When NiV2Se4 (C2/m) is calculated with r²SCAN+rVV10, the highest magnetic moment on any atom is 1.82 μB, the saturation magnetization is 0.00 T, the absolute DOS spin polarization at E_F is 0.00 % and the E(lowest non-FM order) − E(FM) is -23 meV per magnetic atom.
We ran r²SCAN+U on Ca3FeMoO7 (Cm) and found that its highest magnetic moment on any atom is 3.85 μB, its saturation magnetization is 0.00 T and its E(lowest non-FM order) − E(FM) is -183 meV per magnetic atom.
When TaNb2VTe8 (P-3m1) is calculated with DFT (r2SCAN) (remark: the magnetic order is undecided), the highest magnetic moment on any atom is 1.62 μB, the saturation magnetization is 0.06 T, the absolute DOS spin polarization at E_F is 12 % and the E(lowest non-FM order) − E(FM) is 1 meV per magnetic atom.
When FeO (C2/c) is calculated with hybrid DFT (HSE06), the highest magnetic moment on any atom is 3.39 μB, the saturation magnetization is 0.00 T and the E(lowest non-FM order) − E(FM) is -47 meV per magnetic atom. Measurements on FeO (Fm-3m) find an ordered moment of 4.03 μB (for Fe, for the composition Fe₀.₉₉O, at 8 K, by neutron diffraction, on a powder).
We ran DFT (r2SCAN) on Ba2FeReO6 (Fm-3m) and found that its highest magnetic moment on any atom is 3.72 μB, its saturation magnetization is 0.27 T, its absolute DOS spin polarization at E_F is 100 % and its E(lowest non-FM order) − E(FM) is 58 meV per magnetic atom. In the lab, it shows a saturation moment per atom of 0.302 μB (double perovskite, polycrystal, at 6 T, low temperature, SQUID magnetometry).
We ran DFT (r2SCAN) on GdTl3 (Pm-3m) and found that its highest magnetic moment on any atom is 7.23 μB, its saturation magnetization is 0.00 T, its absolute DOS spin polarization at E_F is 0.00 % and its E(lowest non-FM order) − E(FM) is -9 meV per magnetic atom.
When BaCuVO3(PO4) (Pnma) is calculated with r²SCAN+U, the highest magnetic moment on any atom is 0.75 μB, the saturation magnetization is 0.00 T and the E(lowest non-FM order) − E(FM) is -1 meV per magnetic atom.
When Zr3Ga2N (P4132) is calculated with DFT (r2SCAN) (remark: the magnetic order is undecided), the highest magnetic moment on any atom is 0.08 μB, the saturation magnetization is 0.07 T and the absolute DOS spin polarization at E_F is 25 %.
When NdMnO4 (I41/amd) is calculated with r²SCAN+U (remark: 4f moments left out), the highest magnetic moment on any atom is 1.53 μB, the saturation magnetization is 0.00 T and the E(lowest non-FM order) − E(FM) is -5 meV per magnetic atom.
When Ho4Mn3RuSi4 (P-4m2) is calculated with DFT (r2SCAN) (remark: 4f moments left out), the highest magnetic moment on any atom is 3.54 μB, the saturation magnetization is 0.17 T, the absolute DOS spin polarization at E_F is 23 % and the E(lowest non-FM order) − E(FM) is -116 meV per magnetic atom.
When Hf2NbMn8Al (P3m1) is calculated with DFT (r2SCAN), the highest magnetic moment on any atom is 3.03 μB, the saturation magnetization is 0.00 T and the absolute DOS spin polarization at E_F is 0.00 %.
When KNaGdNbO5 (P4/nmm) is calculated with DFT (r2SCAN) (remark: the magnetic order is undecided), the highest magnetic moment on any atom is 6.90 μB, the saturation magnetization is 0.62 T and the E(lowest non-FM order) − E(FM) is 0.0 meV per magnetic atom.
When NbFe6Ge6 (P6/mmm) is calculated with DFT (r2SCAN), the highest magnetic moment on any atom is 2.50 μB, the saturation magnetization is 0.00 T, the absolute DOS spin polarization at E_F is 0.00 % and the E(lowest non-FM order) − E(FM) is -30 meV per magnetic atom. Measurements on NbFe6Ge6 (P6/mmm) find an ordered moment of 2.05 μB (for Fe, 2 K, powder neutron diffraction).
We ran r²SCAN+rVV10 on Er5Al (P-62m) (remark: 4f moments left out; the magnetic order is undecided) and found that its highest magnetic moment on any atom is 0.10 μB, its saturation magnetization is 0.05 T, its absolute DOS spin polarization at E_F is 15 % and its E(lowest non-FM order) − E(FM) is 2 meV per magnetic atom.
We ran r²SCAN+U+rVV10 on CaCo2O4 (I41/a) and found that its highest magnetic moment on any atom is 1.78 μB, its saturation magnetization is 0.00 T and its E(lowest non-FM order) − E(FM) is -31 meV per magnetic atom.
We ran DFT (r2SCAN) on RuO2 (I41/amd) and found that its highest magnetic moment on any atom is 0.78 μB, its saturation magnetization is 0.00 T, its absolute DOS spin polarization at E_F is 0.00 % and its E(lowest non-FM order) − E(FM) is -43 meV per magnetic atom.
When CaNi3 (R-3m) is calculated with DFT (r2SCAN) (remark: the magnetic order is undecided), the highest magnetic moment on any atom is 0.51 μB, the saturation magnetization is 0.22 T, the absolute DOS spin polarization at E_F is 53 % and the E(lowest non-FM order) − E(FM) is 3 meV per magnetic atom.
When Y2Co3 (Cmce) is calculated with r²SCAN+rVV10, the highest magnetic moment on any atom is 1.80 μB, the saturation magnetization is 0.00 T, the absolute DOS spin polarization at E_F is 0.00 % and the E(lowest non-FM order) − E(FM) is -17 meV per magnetic atom.
We ran DFT (r2SCAN) on GdZn2 (Fd-3m) and found that its highest magnetic moment on any atom is 7.27 μB, its saturation magnetization is 0.00 T, its absolute DOS spin polarization at E_F is 0.00 % and its E(lowest non-FM order) − E(FM) is -21 meV per magnetic atom.
We ran r²SCAN+U on Ba3Fe2Ge4O14 (C2) and found that its highest magnetic moment on any atom is 3.94 μB, its saturation magnetization is 0.00 T and its E(lowest non-FM order) − E(FM) is -85 meV per magnetic atom.
When V3GeC2 (P63/mmc) is calculated with DFT (r2SCAN), the highest magnetic moment on any atom is 0.40 μB, the saturation magnetization is 0.00 T, the absolute DOS spin polarization at E_F is 0.00 % and the E(lowest non-FM order) − E(FM) is -5 meV per magnetic atom.
We ran HSEsol on RbO3 (P21/c) (remark: the magnetic order is undecided) and found that its highest magnetic moment on any atom is 0.29 μB, its saturation magnetization is 0.00 T and its E(lowest non-FM order) − E(FM) is 0.0 meV per magnetic atom.
We ran DFT (r2SCAN) on GaCr4Se8 (F-43m) and found that its highest magnetic moment on any atom is 2.85 μB, its saturation magnetization is 0.45 T, its absolute DOS spin polarization at E_F is 100 % and its E(lowest non-FM order) − E(FM) is 15 meV per magnetic atom.
When BiV5O10 (P1) is calculated with r²SCAN+U, the highest magnetic moment on any atom is 1.40 μB, the saturation magnetization is 0.45 T and the E(lowest non-FM order) − E(FM) is 4 meV per magnetic atom.
We ran DFT (r2SCAN) on GdCuS2 (P21/c) (remark: the magnetic order is undecided) and found that its highest magnetic moment on any atom is 6.97 μB, its saturation magnetization is 0.00 T and its E(lowest non-FM order) − E(FM) is -1 meV per magnetic atom.
When Li4Ni3Ti3Sb2O16 (C2) is calculated with r²SCAN+U, the highest magnetic moment on any atom is 1.69 μB, the saturation magnetization is 0.00 T and the E(lowest non-FM order) − E(FM) is -4 meV per magnetic atom.
We ran DFT (r2SCAN) on Ti3Mo2Si3 (Amm2) (remark: the magnetic order is undecided) and found that its highest magnetic moment on any atom is 0.13 μB, its saturation magnetization is 0.04 T and its absolute DOS spin polarization at E_F is 3 %.
When Cs4IrO4 (C2/m) is calculated with DFT (r2SCAN), the highest magnetic moment on any atom is 1.17 μB, the saturation magnetization is 0.00 T and the E(lowest non-FM order) − E(FM) is -5 meV per magnetic atom.
We ran DFT (r2SCAN) on YCrO3 (Pnma) and found that its highest magnetic moment on any atom is 2.34 μB, its saturation magnetization is 0.00 T and its E(lowest non-FM order) − E(FM) is -34 meV per magnetic atom. As measured, it has an ordered moment of 3 μB (orthorhombic perovskite, for Cr, neutron diffraction).
When alpha-Ni2P2O7 is calculated with r²SCAN+U (remark: the magnetic order is undecided), the highest magnetic moment on any atom is 1.74 μB, the saturation magnetization is 0.10 T and the E(lowest non-FM order) − E(FM) is -1 meV per magnetic atom.
We ran r²SCAN+U on TiV2O4 (P-1) and found that its highest magnetic moment on any atom is 1.77 μB, its saturation magnetization is 0.00 T and its E(lowest non-FM order) − E(FM) is -69 meV per magnetic atom.
We ran DFT (r2SCAN) on α-Cu2V2O7 and found that its highest magnetic moment on any atom is 0.65 μB, its saturation magnetization is 0.00 T and its E(lowest non-FM order) − E(FM) is -10 meV per magnetic atom. In the lab, it shows an ordered moment of 0.84 μB (for Cu, 5 K, neutron powder diffraction).